{"formula": "cubic RuFe", "sg": "Pm-3m", "xc": "DFT (LDA)", "net magnetic moment μ [μB per atom]": 1.39}
{"formula": "tetragonal Ca3CoO4F", "sg": "I4/mcm", "xc": "PBE+U", "unit-cell edge length a [Å]": 6.421, "c lattice constant [Å]": 11.13}
{"formula": "rhombohedral potassium tantalum oxide", "sg": "R-3", "xc": "DFT-PBE", "remark": "doubtful: it includes the strain energy of another functional's geometry", "ΔHf [eV/atom]": -2.73, "observed": "KTaO3 (perovskite, Pm-3m): formation enthalpy = -1408 kJ/mol (powder, calorimetry)"}
{"formula": "tetragonal potassium chlorostannate", "case": "+3% uniaxial strain along [001], other dimensions held", "xc": "DFT (LDA)", "remark": "doubtful", "harmonic mean of the directional hole effective masses [mₑ]": 2.444}
{"formula": "TaCo2Cu", "sg": "P3m1", "xc": "DFT-PBEsol", "atomic volume [A^3/atom]": 12.8}
{"formula": "orthorhombic TiHfO4", "sg": "Cmmm", "xc": "DFT-PBE", "harmonic mean of the directional hole effective masses [mₑ]": 2.140}
{"formula": "monoclinic Ga8P3As2Sb3", "sg": "Pm", "case": "-1.2% biaxial strain in the (100) plane", "xc": "DFT (LDA)", "strain energy [meV per atom]": 3.438, "average in-plane stress (tensile positive) [GPa]": -1.997}
{"formula": "BiRuSc2O6", "sg": "R3", "xc": "DFT-PBE", "ρ [g/cm3]": 6.421, "mean nearest-neighbour distance [Å]": 2.085, "unit-cell edge length a [Å]": 5.484, "c lattice constant [Å]": 14.77, "average distance from the Sc site to its first coordination shell [Å]": 2.113}
{"formula": "MgInAlO4", "sg": "R3m", "case": "+1.6% biaxial strain in the (0001) plane", "xc": "DFT-PBEsol", "strain energy [meV per atom]": 4.848, "average in-plane stress (tensile positive) [GPa]": 4.368}
{"formula": "chalcopyrite magnesium silicon nitride", "case": "-3.6% biaxial strain in the (001) plane", "xc": "HSE06@PBE", "calculated Eg (direct) [eV]": 5.212, "observed": "MgSiN2 (Pna21): smallest direct gap = 6.35 eV (film, optical transmittance)"}
{"formula": "cubic Li2InSn", "sg": "Fm-3m", "case": "on the lattice of Li2InPb", "xc": "DFT-r2SCAN", "remark": "doubtful", "average DOS within approximately ±0.2 eV of the Fermi level [states/eV per atom]": 0.281, "Fermi-surface average of vF [10⁵ m/s]": 11.55}
{"formula": "tetragonal Na2Mg2CS", "sg": "P4mm", "case": "+0.75% biaxial strain in the (001) plane", "xc": "DFT-r2SCAN", "calculated VBM–CBM gap [eV]": 1.07}
{"formula": "WMoSe4", "case": "sheet, +2.25% uniaxial strain along a shortest lattice vector, other dimensions held", "xc": "SevenNet-l3i5 (machine-learned potential)", "strain energy [meV per atom]": 4.377, "σ2D (uniaxial, tensile positive) [N/m]": 1.914}
{"formula": "tetragonal calcium wolframate", "sg": "I41/a", "case": "at 6 GPa", "xc": "DFT-PBE", "effective mass of electrons [mₑ]": 3.50}
{"formula": "rhombohedral AgNiAl3", "sg": "R3m", "xc": "EAM (force field)", "arithmetic mean of the Voigt and Reuss shear moduli [GPa]": 33.79, "VRH Young's modulus [GPa]": 90.86, "elastic modulus C11 [GPa]": 158.8, "elastic modulus C12 [GPa]": 81.38, "elastic modulus C13 [GPa]": 68.85, "elastic modulus C33 [GPa]": 128.8}
{"formula": "tetragonal In2AlAs3", "sg": "I-4m2", "case": "-1% uniaxial strain along [110]", "xc": "MACE-MPA-0 (machine-learned potential)", "strain energy [meV per atom]": 0.328, "σ_uniaxial (tensile > 0) [GPa]": -0.370}